compound, space group, system, measured, functional, remark, highest optical phonon frequency at Γ [1/cm]
hexagonal gallium(II) telluride, -, -, "GaTe (P63/mmc): highest zone-centre phonon = 287 cm⁻¹ (by Raman spectroscopy, on a film)", DFT-LDA, without LO-TO splitting, 292
MnGeSeTe, "R3m, No. 160", -, -, MACE-MPA-0 (machine-learned potential), not the ground state; without LO-TO splitting, 163
InYAl4N6, Cm, -, -, MACE-MPA-0 (machine-learned potential), without LO-TO splitting, 747
TaAs (tantalum arsenide), "I4₁md, No. 109", (001) plane strained biaxially by -0.8%, "TaAs (I41md): highest zone-centre phonon = 261 cm⁻¹ (at room temperature, by polarised Raman scattering, on a single crystal)", GGA-PBEsol, without LO-TO splitting, 264
Sc₂O₂Se, "I4̄m2, No. 119", -, -, SevenNet-0 (machine-learned potential), without LO-TO splitting, 545
Al₃As₂Sb, "P3m1, No. 156", -, -, PET-OMat-S (machine-learned potential), without LO-TO splitting, 356
CoNiSn₂, "Pnnm, No. 58", -, -, PET-OMat-S (machine-learned potential), without LO-TO splitting, 241
cubic perovskite CsHgCl₃, -, uniaxial strain ∥ [110]: +1.5%, -, PBEsol+D3, without LO-TO splitting, 243
graphite (carbon), "P6₃/mmc, No. 194", "+1% (0001) biaxial strain, out-of-plane dimension fixed", "unstrained C (P63/mmc): highest zone-centre phonon = 1338 cm⁻¹ (polycrystal, UV Raman)", r2SCAN+rVV10, without LO-TO splitting, 1546
rutile hafnium dioxide, -, "+3.6% (001) biaxial strain, out-of-plane dimension fixed", unstrained HfO2 (P21/c): highest zone-centre phonon = 773 cm⁻¹ (Raman scattering), GGA-PBE, without LO-TO splitting, 695
Mn₃Co₂Ni₇, "P2/m, No. 10", -, -, MEAM (force field), without LO-TO splitting, 307
CdBrI, -, "sheet, +0.8% biaxial strain in its plane", -, GGA-PBEsol, without LO-TO splitting, 160